DFT results

- Sn3GeSi2N8 in Pm: PBE lattice constant a 8.318 Å, lattice constant b 3.204 Å, lattice constant c 8.349 Å, density 5.120 g/cm³, mean distance to the nearest neighbour 1.855 Å, β of the conventional cell 119.5 °
- Mo2CoS4 in C2/m, #12, +0.5% biaxial strain parallel to (001): PBEsol lattice constant a 12.22 Å, lattice constant b 3.175 Å, lattice constant c 5.831 Å, density 6.137 g/cm³, mean distance to the nearest neighbour 2.302 Å, shortest distance from S to its first shell of neighbours 2.264 Å [measured: Mo2CoS4 (C2/m): a = 13.091, b = 3.277, c = 5.897 Å (diffraction, on the paper's own axes)]
- NbW in Cmmm, #65, +0.75% axial strain in the [010] direction: PBEsol lattice constant a 3.200 Å, lattice constant b 4.549 Å, lattice constant c 4.523 Å, density 13.96 g/cm³, mean distance to the nearest neighbour 2.770 Å, shortest distance from W to its first shell of neighbours 2.770 Å
- Ag6InSn in P4/mmm, #123: PBEsol lattice constant a 4.160 Å, lattice constant c 8.300 Å, density 10.18 g/cm³, mean distance to the nearest neighbour 2.930 Å
- Hg2Zn2S3Se in P3m1, #156: PBE lattice constant a 4.075 Å, lattice constant c 27.05 Å, density 6.037 g/cm³, mean distance to the nearest neighbour 2.447 Å
- AgCuAl in C2/m, #12, +1.5% biaxial strain parallel to (001): r2SCAN lattice constant a 9.211 Å, lattice constant b 2.902 Å, lattice constant c 7.046 Å, density 7.518 g/cm³, mean distance to the nearest neighbour 2.619 Å, shortest distance from Al to its first shell of neighbours 2.582 Å
- Zr4Co2Cd5 in P2/m, #10: PBE lattice constant a 7.545 Å, lattice constant b 3.292 Å, lattice constant c 9.046 Å, β of the conventional cell 93.90 °
- Nb2S5 in I4/mmm, at 4 GPa: PBEsol lattice constant a 6.449 Å, lattice constant c 10.38 Å, density 2.663 g/cm³, mean distance to the nearest neighbour 2.267 Å, shortest distance from S to its first shell of neighbours 2.207 Å, longest distance from S to its first shell of neighbours 2.313 Å
- YGdO3 in P3m1, #156, +1% axial strain in the [1-100] direction: PBEsol lattice constant a 3.693 Å, lattice constant c 5.801 Å, density 7.192 g/cm³, mean distance to the nearest neighbour 2.276 Å, shortest distance from Gd to its first shell of neighbours 2.220 Å, longest distance from Gd to its first shell of neighbours 2.599 Å
- CaIn in Pm-3m: PBE lattice constant a 3.870 Å, density 4.438 g/cm³, mean distance to the nearest neighbour 3.352 Å [measured: a = 3.856 Å (CsCl type)]
- Sn3SiO8 in Pmmm, -1% biaxial strain in the (010) plane: PBE lattice constant a 3.086 Å, lattice constant b 6.612 Å, lattice constant c 6.636 Å, density 6.282 g/cm³, mean distance to the nearest neighbour 1.961 Å, shortest distance from Si to its first shell of neighbours 1.867 Å
- monoclinic ZrO2 in P21/c: r2SCAN lattice constant a 5.156 Å, lattice constant b 5.229 Å, lattice constant c 5.332 Å, density 5.770 g/cm³, mean distance to the nearest neighbour 2.089 Å, β of the conventional cell 99.38 ° [measured: a = 5.145, b = 5.208 Å (monoclinic (baddeleyite), on the paper's own axes), density = 5.89 g/cm³ (baddeleyite, specific gravity)]